We ran r²SCAN+U on rhombohedral Ni<sub>3</sub>TiO<sub>5</sub> (R-3m, no. 166) (remark: the magnetic order is undecided) and found that its magnetic moment is 0.33 Bohr magnetons per atom.

We ran r2SCAN on Ba3Zn2O5 (P4/mmm) and found that its volume per atom is 17.1 A^3/atom.

We ran r²SCAN+rVV10 on La2FeTe4 (P-1) and found that its highest magnetic moment on any atom is 3.30 μB, its spontaneous magnetization is 0.00 T and its energy gain of the FM state over the most stable alternative spin configuration is -14 meV per magnetic atom.

We ran r2SCAN on a triclinic CsK<sub>4</sub>BaMg<sub>8</sub>Ga<sub>8</sub>(NO)F<sub>48</sub>·2H<sub>2</sub>O(100) slab (P1, no. 1) and found that its surface energy is 0.64 J/m^2.

When a monoclinic KSbTe<sub>2</sub>(110) slab (C2/c, no. 15) is calculated with r²SCAN+rVV10, the E<sub>vac</sub> − E<sub>VBM</sub> is 4.07 eV.

We ran PBEsol on cubic Ti<sub>2</sub>MoMn (Fm-3m, no. 225) and found that its heat of formation is -0.09 eV per atom.

When monoclinic CoFe<sub>4</sub>F<sub>15</sub> (P2<sub>1</sub>/m, no. 11) is calculated with r²SCAN+U, the highest magnetic moment on any atom is 4.08 μB, the spontaneous magnetization is 0.00 T and the energy gain of the FM state over the most stable alternative spin configuration is -121.2 meV per magnetic atom.

We ran HSE06 on tetragonal Lu<sub>2</sub>CuO<sub>4</sub> (I4/mmm, no. 139) and found that its theoretical smallest direct band-gap energy E<sub>g</sub>,dir is 3.29 eV, its theoretical density is 9.58 g/cm^3 and its energy relative to competing phases is 92 meV atom⁻¹.

When monoclinic Sc<sub>2</sub>SnTe<sub>4</sub> (C2/m, no. 12) (without spin polarization) is calculated with r²SCAN+rVV10, the heat of formation is -1.05 eV per atom.

We ran r²SCAN+U on orthorhombic BeAl<sub>2</sub>VO<sub>6</sub> (Pnma, no. 62) and found that its theoretical band gap is 1.20 eV.

When cubic Cu<sub>6</sub>ZnO<sub>8</sub> (Fm-3m, no. 225) is calculated with r²SCAN+DMFT at 600 K, paramagnetic, the max. local √⟨m_z²⟩ (DMFT) is 0.86 μB.

We ran HSE06 on monoclinic Ra<sub>2</sub>ZrO<sub>4</sub> (P2<sub>1</sub>/c, no. 14) and found that its theoretical band gap is 4.72 eV.

We ran r2SCAN on Sr-åkermanite (Sr<sub>2</sub>MgSi<sub>2</sub>O<sub>7</sub>) and found that its volume per atom is 13.8 A^3/atom. Measurements on it find a volume of 13.81 Å³/atom (293 K, diffraction).

When SmAsS (Pnma) (U: 5, valence: 3) is calculated with r²SCAN+U, with Sm³⁺ and U = 5 eV, the r2SCAN+U bandgap with 4f electrons treated as valence is 0.00 eV.

We ran r2SCAN on YCoZn4 (R3m) and found that its theoretical density is 7.35 g/cm^3, its atomization energy per atom is 2.64 eV per atom and its N(E<sub>F</sub>) is 0.219 per eV per atom.

We ran r2SCAN on cubic LaPa<sub>3</sub>O<sub>4</sub> (Pm-3m, no. 221) and found that its theoretical density is 12.19 g/cm^3, its energy relative to competing phases is 314 meV atom⁻¹, its atomization energy per atom is 6.98 eV per atom and its N(E<sub>F</sub>) is 0.87 per eV per atom.

We ran PBEsol on Co7Al (Im-3m) (compare: mixture) and found that its PBEsol equilibrium volume is 10.78 A^3/atom, its PBEsol formation enthalpy ΔH<sub>f</sub> at 0 K is -0.037 eV per atom and its PBEsol max. site moment is 1.76 μB.

We ran r2SCAN on orthorhombic YIn<sub>3</sub>O<sub>3</sub> (Cmc2<sub>1</sub>, no. 36) and found that its heat of formation is -2.00 eV per atom.

We ran r2SCAN on tetragonal Fe<sub>2</sub>Ga<sub>2</sub>Ge<sub>3</sub> (P-4m2, no. 115) and found that its theoretical density is 6.24 g/cm^3, its energy relative to competing phases is 80 meV atom⁻¹, its atomization energy per atom is 3.79 eV per atom and its N(E<sub>F</sub>) is 0.29 per eV per atom.

When the (11-1) surface of Hg3Cd4Te6I2 (Cm) is calculated with r²SCAN+rVV10 (remark: perhaps lowered by a distortion), the surface energy is 0.31 J/m^2.

We ran r2SCAN on tetragonal Ti<sub>2</sub>W<sub>7</sub>Fe (P4/mmm, no. 123) and found that its theoretical density is 15.42 g/cm^3, its atomization energy per atom is 7.03 eV per atom and its N(E<sub>F</sub>) is 0.452 per eV per atom.

When monoclinic Ta<sub>2</sub>PtSn<sub>3</sub> (P2/c, no. 13) is calculated with r2SCAN, the magnetic moment is 0.00 Bohr magnetons per atom.

When trigonal SrSn<sub>2</sub> (P-3m1, no. 164) is calculated with r2SCAN, the theoretical density is 5.43 g/cm^3, the energy relative to competing phases is 12 meV atom⁻¹, the atomization energy per atom is 3.36 eV per atom and the N(E<sub>F</sub>) is 0.09 per eV per atom.

We ran r²SCANh on Cs3NaGe2Si2 (Pnma) and found that its magnetic moment is 0.00 Bohr magnetons per atom.